formula & space group & case & method & remark & result & experiment \\
\hline
InSc2N3 & P-3m1 & - & LDA & - & formation energy from the elements -1.58 eV per atom & - \\
CTiO$_4$ & F-43m, cubic & - & GW (G0W0@PBE) & - & theoretical band gap E$_g$ 6.09 eV & - \\
Pd$_5$InAs & P4/mmm, tetragonal & +3% biaxial strain parallel to (001) & PET-MAD-S 1.6 (machine-learned potential) & - & atomic volume 16.6 Å^3/atom & - \\
Fe6CoPt & P4/mmm & - & PBE & doubtful: it includes the strain energy of another functional's geometry & formation energy from the elements -0.03 eV per atom & - \\
Zr$_3$WRu$_2$Si$_3$ & Amm2, orthorhombic & -1.5% biaxial strain parallel to (001) & PW91 & - & electronic density of states near the Fermi level (within about 0.2 eV) 0.373 states/eV per atom & - \\
Hf$_2$ZrS$_6$ & - & 2D slab & WC & - & hole effective mass m$_h$* harmonically averaged over directions 0.245 m0 & - \\
CoAl & P213 & +2.4% biaxial strain in the (111) plane & PBEsol & - & lattice parameter a 4.589 angstrom; mass per unit volume 5.912 g/cm3; mean nearest-neighbour distance 2.382 angstrom; d$_{min}$(Al–first shell) 2.348 angstrom; longest Al bond length in the first coordination shell 2.893 angstrom; ε$_{zz}$ (z normal to the (111) plane) -1.917 % & unstrained CoAl (B2, Pm-3m): density 6.14 g/cm³ (from lattice parameters) \\
PtNi$_5$ & P2/m, monoclinic & - & PBE & - & atomic volume 11.8 Å^3/atom & - \\
tetragonal PTO & - & -1.6% biaxial strain parallel to (110) & PBE+U & doubtful & effective mass of electrons 0.90 m0 & - \\
rock-salt lithium chloride & Fm-3m, cubic & - & MACE-MPA-0 (machine-learned potential) & - & atomic volume 17.4 Å^3/atom & volume 17.00 Å³/atom (diffraction) \\
TaMoCo6 & P4/mmm & - & WC & - & formation energy from the elements -0.16 eV per atom & - \\
LuBiO$_3$ & I4/mcm, tetragonal & - & MACE-MPA-0 (machine-learned potential) & - & formation energy from the elements -1.84 eV per atom & - \\
Mo$_6$C$_5$ & C2/m, monoclinic & - & PET-OMat-S (machine-learned potential) & - & G$_{VRH}$ 120.8 GPa; Young's modulus (Voigt–Reuss–Hill average) 290.8 GPa; isotropic Poisson ratio (VRH) 0.203; longitudinal sound velocity v$_l$ (polycrystalline) 6.202 km/s; isotropic aggregate V$_S$ 3.784 km/s; Debye characteristic temperature from elastic data 553.2 K & - \\
Cd$_2$PI & R3m, rhombohedral & -0.75% biaxial strain parallel to (0001) & PBE+D3(BJ) & - & E(ε) − E(0) 1.153 meV atom⁻¹; direction-averaged in-plane stress σ$_{ip}$ (positive for tension) -0.790 GPa & - \\
ordered In$_{0.5}$Ga$_{0.5}$Se & - & 2D slab & r2SCAN+rVV10 & - & theoretical minimum direct energy gap 2.211 eV & - \\
SrHfCO & R3m, rhombohedral & - & RPBE & - & theoretical band gap E$_g$ 1.03 eV & - \\